Task: estimate the r²SCAN result for Ga₂N₄SnZn (space group I4̄).
Answer: average volume per atom 12.4 Å³/atom

Task: estimate the LDA result for AgLi₂Sn (space group Fm3̄m).
Answer: average volume per atom 15.5 Å³/atom
When it is measured, the volume is 17.68 Å³/atom (diffraction).

Q: What does r²SCAN give for η-AuSn4 (space group Ccce)?
A: The average volume per atom is 25.5 Å³/atom.
In experiments on AuSn4 (Aea2), the volume is 24.84 Å³/atom (diffraction).

Q: What does r2SCAN+D3(BJ)-ATM+SOC give for AsIn₆P₃Sb₂ (space group P3m1) (-0.5% axial strain in the [11̄00] direction)?
A: The average volume per atom is 28.8 Å³/atom.